Computed values

formula, symmetry, system, theory, remark, result, measured
L12 Rh₃Ta, "Pm3̄m, #221", -, PBE+D3, -, ΔEf -0.63 eV/atom, -
hexagonal perovskite Nb₄Ba₅O₁₅, -, structure relaxed at the r²SCAN level, PBE0, -, calculated Eg (direct) 4.93 eV, "smallest direct gap = 3.9 eV (powder, diffuse reflectance)"
orthorhombic HgTlCl₃, "Pnma, #62", -, PBE+D3, D3 may have made this false, V/N 28.2 Å³/atom, -
monoclinic Pb₂KCl₅, "P2₁/c, #14", -, optB88-vdW, it relaxed far from the starting structure, ΔEf -1.63 eV/atom, -
zinc-blende MgS, -, -, r²SCAN, -, V/N 22.8 Å³/atom, MgS (Fm-3m): volume = 17.61 Å³/atom (diffraction)
cubic RuO₂, "Pa3̄, #205", -, GGA-PBEsol, -, spin moment at the Ru site 0.00 μ_B, -
alpha-TeO₂, -, -, rev-vdW-DF2, -, calculated energy gap 2.87 eV, optical gap = 3.75 eV (α)
half-Heusler SnPtTi, -, -, r²SCAN+rVV10, -, V/N 19.6 Å³/atom, volume = 19.48 Å³/atom (diffraction)
orthorhombic Ni₃B, "Pnma, #62", -, BEEF-vdW, -, ΔEf -0.23 eV/atom, "formation enthalpy = -88.9 kJ/mol (orthorhombic, 298 K)"
cubic RhGd, "Pm3̄m, #221", -, r²SCAN+D3, -, longitudinal sound velocity 3.84 km s⁻¹; shear-wave speed 1.76 km s⁻¹; Debye temperature θD 217 K, "Debye temperature = 198 K (CsCl type, polycrystal, calorimetric, heat pulse calorimetry)"
cubic KF, "Fm3̄m, #225", -, DFT-LDA, without LO-TO splitting, maximum zone-center phonon frequency (no LO-TO splitting) 210 cm^-1, highest zone-centre phonon = 185.8 cm⁻¹
orthorhombic CsB₃O₅, "P2₁2₁2₁, #19", -, r²SCAN, -, calculated energy gap 6.10 eV, optical gap = 7.42 eV (absorption edge)